SrFe2As2 (space group I4/mmm) was studied in r2SCAN, where its atomization energy per atom equals 4.02 eV atom⁻¹.
Within r²SCAN+rVV10, o-lithium tetrahydroborate is found to have a formation energy from the elements of -0.4 eV atom⁻¹. Experimentally, it has a formation enthalpy of -191 kJ/mol (orthorhombic).
strontium chromate (space group P21/c, monoclinic) (structure relaxed at the r²SCAN level) was studied in DD-r²SCANH with spin-orbit coupling, where its calculated smallest direct band-gap energy Eg,dir equals 5.70 eV.
Cs2Cd3Te4 (space group Ibam, orthorhombic) was studied in SCAN, where its mean atomic volume equals 39 A^3/atom. In experiments on it, the volume is 37.08 Å³/atom (diffraction).
C15 LaPt2 was studied in LDA, where its formation energy from the elements equals -1.1 eV atom⁻¹.
CsCl-type cesium iodide (space group Pm-3m, cubic) was studied in revPBE+D3, where its bulk elastic modulus equals 10 GPa. Experimentally, CsI (Pm-3m) has a bulk modulus of 12.6 GPa (CsCl type, 286 K, adiabatic, from single-crystal constants, ultrasonic pulse).
Within rev-vdW-DF2, RbSc(SeO3)2 (space group P63mc, hexagonal) is found to have a length of lattice vector a of 5.659 Å and a lattice parameter c of 11.935 Å. When it is measured, a = 5.593, c = 12.233 Å (298 K, diffraction).
AlB2-type chromium diboride was studied in PBEsol, where its modulus of elasticity in shear (isotropic) equals 197 GPa, its isotropic modulus of elasticity E equals 477 GPa, its ν (polycrystalline) equals 0.212, its elastic constant C11 equals 640 GPa, its elastic constant C12 equals 159 GPa and its elastic constant C13 equals 133 GPa. In the lab, it shows a shear modulus of 175 GPa (single crystal, 300 K, rectangular parallelepiped resonance), a Young's modulus of 540 GPa, a Poisson's ratio of 0.206 (single crystal, 300 K, rectangular parallelepiped resonance), a C11 of 583.7 GPa (single crystal, 300 K, rectangular parallelepiped resonance), a C12 of 117.3 GPa (single crystal, 300 K, rectangular parallelepiped resonance) and a C13 of 119.7 GPa (single crystal, 300 K, rectangular parallelepiped resonance).
Within vdW-DF2, ErBiW2O9 (space group Pnma, orthorhombic) is found to have a mean atomic volume of 15 A^3/atom. Experiment gives it a volume of 13.79 Å³/atom (293 K, diffraction).
Eu2ZnGe2OS6 (space group P-421m) was studied in PBE, where its formation energy from the elements equals -1.2 eV atom⁻¹.
Ca3ZrSi2O9 (space group P21/c, monoclinic) was studied in r²SCAN+rVV10, where its static dielectric constant ε0 equals 11. Experimentally, it has a static permittivity of 10.6 (cuspidine, ceramic, microwave frequency).
rhombohedral antimony (space group R-3m, rhombohedral) was studied in r²SCAN, Reuss's bound, as under hydrostatic pressure, where its bulk elastic modulus equals 29 GPa. In the lab, it shows a bulk modulus of 39.7 GPa.
gadolinium manganite (space group Pnma, orthorhombic) was studied in r²SCANh, where its calculated smallest direct band-gap energy Eg,dir equals 1.35 eV.
zinc-blende silicon carbide was studied in vdW-DF2 (remark: without LO-TO splitting), where its highest Γ-point phonon frequency equals 749 1/cm. When it is measured, the highest zone-centre phonon is 797.5 cm⁻¹ (3C (zinc blende), 292 K, FTIR reflectance).
CaZn2 (space group Imma, orthorhombic) was studied in HSEsol, where its elastic constant C33 equals 72.9 GPa, its elastic constant C44 equals 23.8 GPa and its elastic constant C66 equals 19.0 GPa.
Within HSE06+D3, Pb2Nb2O3(SeO3)4 (space group C2/c, monoclinic) is found to have a calculated smallest direct band-gap energy Eg,dir of 3.93 eV.